First-principles data

Calculations on Ba₃Pd₂Bi₁₂ (I4/mmm) with DFT-PBE yield a cell volume per atom of 32.8 Å^3/atom.
With r2SCAN+rVV10, we obtain for Rb₂Te₃ (Cmc2₁) a cell volume per atom of 40.3 Å^3/atom. Measurements on Rb2Te3 (Pnma) find a volume of 40.83 Å³/atom (diffraction).
With r2SCAN+U+rVV10, we obtain for CsCrF3 (C2/c) a cell volume per atom of 18.6 Å^3/atom.
With DFT-PBE, we obtain for W₂Ni₃Si Laves phase a cell volume per atom of 12.3 Å^3/atom.
Calculations on CaCu2Sn (Fm-3m) with DFT-r2SCAN yield a cell volume per atom of 18.1 Å^3/atom.
With DFT-r2SCAN, we obtain for PbFCl-type CaHCl (P4/nmm) a cell volume per atom of 16.7 Å^3/atom. When it is measured, the volume is 16.96 Å³/atom (diffraction).
Calculations on Ag₂HgI₄ (I-4) with r2SCAN+rVV10 yield a cell volume per atom of 36.3 Å^3/atom. In experiments on it, the volume is 36.01 Å³/atom (diffraction).
With DFT-r2SCAN, we obtain for LaScSe₃ (Pnma) a cell volume per atom of 24.7 Å^3/atom.
With DFT-r2SCAN, we obtain for K₂P₄O₁₁ (P1) a cell volume per atom of 16.1 Å^3/atom.
Calculations on UNiP (P6₃/mmc) with DFT-r2SCAN yield a cell volume per atom of 17.2 Å^3/atom.
With DFT-HSE06, we obtain for Cu₃AgP₈ (P-1) a cell volume per atom of 16.9 Å^3/atom.
With r2SCAN+rVV10, we obtain for Na₂InSb (Fm-3m) a cell volume per atom of 25.9 Å^3/atom.
With r2SCAN+U, we obtain for NaCuNiF₆ (P-31c) a cell volume per atom of 11.1 Å^3/atom.
Calculations on CaCl₂ (Fm-3m) with vdW-DF-cx yield a cell volume per atom of 24.5 Å^3/atom. Experiment gives CaCl2 (Pnnm) a volume of 28.09 Å³/atom (diffraction).
With DFT-r2SCAN, we obtain for SrSi (Immm) a cell volume per atom of 28.0 Å^3/atom. Experiment gives SrSi (Cmcm) a volume of 27.64 Å³/atom (diffraction).
Calculations on Be₂TiSe₄ (I-42m) with HSE06+D3 yield a cell volume per atom of 21.2 Å^3/atom.